Computed values

We ran r2SCAN with spin-orbit coupling on Ag₂SeO₃ (P31m, no. 157) and found that its valence-band-edge spin splitting calculated with r²SCAN is 0.000 meV, its r2SCAN Rashba coefficient α_R at the valence band maximum is 0.00 eV Å, its spin splitting at the bottom of the conduction band with the r2SCAN meta-GGA is 1 meV and its r2SCAN VBM valley splitting is 0.000 meV.
When SnNbCl7 (Cm) (gap: HSE06) is calculated with the Bethe-Salpeter equation (on r2SCAN's bands, from HSE06's gap), the E_opt (lowest bright exciton, band gap from HSE06) is 1.21 eV.
When Ti₃P (I4̄, no. 82) is calculated with r2SCAN+rVV10, the atomic volume is 15.3 Å³ per atom.
We ran r2SCAN+rVV10 on CuNbO₃ (C2/m, no. 12) and found that its atomic volume is 13.3 Å³ per atom. As measured, it has a volume of 13.54 Å³/atom (diffraction).
We ran r2SCAN+rVV10 on Na₂SeO₄ (Fddd, no. 70) and found that its density ρ is 3.32 g/cm^3, its ΔE vs. competing phases is -132 meV/atom and its atomization energy per atom is 3.86 eV/atom. As measured, it has a density of 3.213 g/cm³ (orthorhombic, 290.55 K).
We ran a learned potential, quasi-harmonic to first order, on a structure that the potential relaxed and DFT didn't on La2Pd3Ge4 (Cmcm) and found that its MLIP-predicted CLTE at T = 300 K, averaged over the three axes is 11.8 ×10⁻⁶ K⁻¹, its mean linear thermal expansion coefficient from 300 to 1000 K predicted by a machine-learning potential is 12.2 ×10⁻⁶ K⁻¹, its average Grüneisen parameter at 300 K from a machine-learning potential is 1.96, its constant-volume temperature derivative of pressure at 300 K from a machine-learned force field is 3.94 MPa/K, its MLIP-predicted coefficient of thermal expansion α_a at 300 K is 14.4 ×10⁻⁶ K⁻¹ and its linear thermal expansion coefficient along the b axis at 300 K from a machine-learned potential is 8.6 ×10⁻⁶ K⁻¹.
We ran r2SCAN+rVV10 on InSbTe3 (P3m1) and found that its density ρ is 6.36 g/cm^3, its ΔE vs. competing phases is 13 meV/atom, its atomization energy per atom is 2.85 eV/atom and its Fermi-level density of states is 0.08 per eV per atom.
When GaPO₄ (P2₁/c, no. 14) is calculated with r2SCAN, of the electrons alone, at long wavelengths, the optical refractive index is 1.611 and the Δn is 0.033. Experimentally, GaPO4 (cristobalite type) has a refractive index of 1.56 (at 589 nm).
When YInS3 (R3m) is calculated with r2SCAN+rVV10, the electron DOS mass is 0.25 m_e, the minimum directional electron effective mass is 0.23 m_e, the electron effective mass in the heaviest direction is 0.35 m_e, the energy separation to the next conduction band at the CBM is 2.73 eV, the hole density-of-states effective mass is 3.44 m_e and the lowest hole effective mass in any crystal direction is 1.40 m_e.
We ran HSE06 hybrid DFT on B2P2O7F2 (C2) and found that its calculated E_g is 8.32 eV.
When Li₆Si₂O₇ (P4̄2₁m, no. 113) is calculated with r2SCAN meta-GGA, the atomic volume is 9.5 Å³ per atom. In the lab, it shows a volume of 9.68 Å³/atom (diffraction).
We ran derived from harmonic phonons (r2SCAN+U, with PBEsol+U's Born charges) on NaVO2 (R-3m) and found that its harmonic volumetric heat capacity at 298 K (r2SCAN+U) is 3.11 MJ/(m³·K).
When BaPt2P2 (P4/mmm) is calculated with r2SCAN+rVV10, the planar-surface α_s is 52 %, the localized surface plasmon resonance quality factor −ε_1/ε_2 at 633 nm is 0.00, the reflectance R at λ = 633 nm is 43 %, the light transmittance τ_v of a layer of thickness 10 nm under daylight illumination is 41 %, the reflectance difference between polarizations at 633 nm is 2 points and the principal plasma energy ratio ħω_p,mid/ħω_p,max is 1.
We ran r2SCAN, of the electrons alone, at long wavelengths on Ca5Si2N6 (C2/m) and found that its optical refractive index is 2.186 and its Δn is 0.052.
We ran the Bethe-Salpeter equation for an X-ray absorption spectrum (on r2SCAN's bands) on NH₃OF₄ (R3, no. 146) and found that its σ_abs at the first N K-edge XAS peak (BSE) is 17.482 Mb.
We ran r2SCAN meta-GGA on MgPd2Cd2 (I4/mmm) and found that its minimum over directions of the r2SCAN phonon-limited resistivity ρ at 300 K is 7.34 μΩ-cm, its ρ_max/ρ_min over crystal directions in r2SCAN is 1.12, its Ziman resistivity ρ_e-ph at T = 77 K (r²SCAN) is 1.61 μΩ-cm, its r2SCAN relative temperature coefficient of the electron-phonon resistivity, d(ln ρ)/dT, at 300 K is 0.35 % per K, its Drude transport lifetime τ_tr at T = 300 K is 12.3 fs and its plasma energy ħω_p (r2SCAN) is 7.22 eV.
We ran Boltzmann equation in r2SCAN+rVV10 on cotunnite-type SrCl₂ (temperature: 300) and found that its lattice thermal conductivity (κ_xx + κ_yy + κ_zz)/3 at 300 K (r2SCAN, BTE) is 0.98 W m⁻¹ K⁻¹. When SrCl2 (Fm-3m) is measured, the thermal conductivity is 2.2074 W/(m K) (ceramic, 299.01 K, 99% dense, hot pressed with 3 vol% TiO2, corrected for radiation and TiO2, radial heat flow).
When MgPd₄In₂Si (P4/mmm, no. 123) is calculated with r2SCAN meta-GGA, the energy width of the hyperbolic regime is 0.00 eV, the CIELAB chroma C*_ab is 19, the lightness in CIE L*a*b* colour space is 78, the CIELAB red–green component is -6, the CIE 1976 colour parameter b* is 18 and the lowest plasma energy ħω_p over all polarisations is 6.73 eV.
We ran a learned potential, harmonic, on a structure that the potential relaxed and DFT didn't on Ti₂Ge₂SbTe (P4mm, no. 99) and found that its lowest Γ-point optical phonon frequency from a machine-learned potential (negative if imaginary) is 95 cm⁻¹, its MLIP highest zone-center phonon frequency without the non-analytical correction is 270 cm⁻¹, its phonon ω_min over cell-doubling q (ML potential, < 0 if imaginary) is 55 cm⁻¹, its most negative phonon frequency (MLIP, 0 if no imaginary modes) is 0 cm⁻¹, its maximum phonon frequency (machine-learning potential) is 278 cm⁻¹ and its ⟨ω_ph⟩ (ML potential) is 173 cm⁻¹.
We ran r2SCAN+rVV10 on ScBr3Cl6 (R-3) and found that its total magnetic moment per atom is 0.00 μB/atom.
When Ag5PS4Cl2 (Amm2) is calculated with r2SCAN meta-GGA, the total magnetic moment per atom is 0.00 μB/atom.
We ran r2SCAN meta-GGA on LuSe₂S (Cmcm, no. 63) and found that its lowest plasma energy ħω_p over all polarisations is 0.34 eV, its planar-surface α_s is 34 %, its localized surface plasmon resonance quality factor −ε_1/ε_2 at 633 nm is 4.35, its reflectance R at λ = 633 nm is 70 % and its light transmittance τ_v of a layer of thickness 10 nm under daylight illumination is 73 %.
We ran r2SCAN meta-GGA on Na₅CaRh₂Ge₂ (P4mm, no. 99) and found that its atomic volume is 27.0 Å³ per atom.
When LaGeSbO₆ (P312, no. 149) is calculated with r2SCAN meta-GGA, the density ρ is 5.97 g/cm^3, the ΔE vs. competing phases is -37 meV/atom and the atomization energy per atom is 5.41 eV/atom.